Simulation summary

Compound, Symmetry, System, Theory, Mean atomic volume [Å³ per atom], measured
wurtzite GaN, P6_3mc, -, AM05, 11, volume 11.52 Å³/atom (diffraction)
ScAuSi, F-43m, -, PET-OMat-S+D3(BJ) (machine-learned potential), 19, ScAuSi (P-6m2): volume 17.42 Å³/atom (diffraction)
rock salt ScSb, Fm-3m, 3 GPa, r2SCAN, 24, ScSb (Fm-3m) at ambient pressure: volume 24.87 Å³/atom (diffraction)
MoP, P-6m2, -, vdW-DF-C09, 14, volume 14.35 Å³/atom (diffraction)
AlB2N3, I-4m2, "(001) biaxial strain, ε = +0.8%", MS2, 7, -
BeAl2Rh3, P-3m1, -, LDA, 12, -
rock-salt ScS, Fm-3m, -, LDA, 17, volume 17.23 Å³/atom (diffraction)
Si3GeO8, Immm, -, PET-OMAD-S (machine-learned potential), 8, -
Hf3ZrN4, Pm-3m, -, PBEsol, 11, -
B1 SrO, -, "(111) biaxial strain, ε = -0.5%", PBEsol, 17, unstrained SrO (Fm-3m): volume 17.01 Å³/atom (diffraction)
AgInS2, R-3m, -, PBEsol, 19, volume 19.76 Å³/atom (diffraction)
B1 ZrC, -, -, PBE, 13, "volume 12.98 Å³/atom (298 K, diffraction)"
KO3Br, R3m, "(0001) biaxial strain, ε = +2.4%", PBEsol, 17, unstrained KO3Br (R3m): volume 16.95 Å³/atom (diffraction)
α-KHF2, I4/mcm, -, r2SCAN, 13, volume 13.68 Å³/atom (diffraction)
Ba7Sr, Fm-3m, -, AM05, 51, -
GaBAs2, P-4m2, +2.4% biaxial strain in the (001) plane, MS2, 19, -
TaNbMoP3, P3m1, -, PET-OMat-S (machine-learned potential), 16, -
Al2NP, R3m, -, PBEsol, 15, -
Sr, Fm-3m, -, PET-OMAD-S (machine-learned potential), 52, volume 56.32 Å³/atom (diffraction)
tetragonal ZrH2, -, 15 GPa, PBEsol, 8, ZrH2 (I4/mmm) at ambient pressure: volume 9.25 Å³/atom (diffraction)
K2CaMgF6, Fm-3m, -, PET-MAD-S 1.6 (machine-learned potential), 15, -
tetragonal SiS2, -, "(001) biaxial strain, ε = -3%", PBE+D3(BJ), 20, unstrained SiS2 (I-42d): volume 21.34 Å³/atom (diffraction)
Rb2HgO2, I4/mmm, -, PET-OMat-S (machine-learned potential), 26, volume 24.39 Å³/atom (diffraction)
fcc Ca, -, -, r2SCAN+D4, 43, "volume 43.63 Å³/atom (299 K, diffraction)"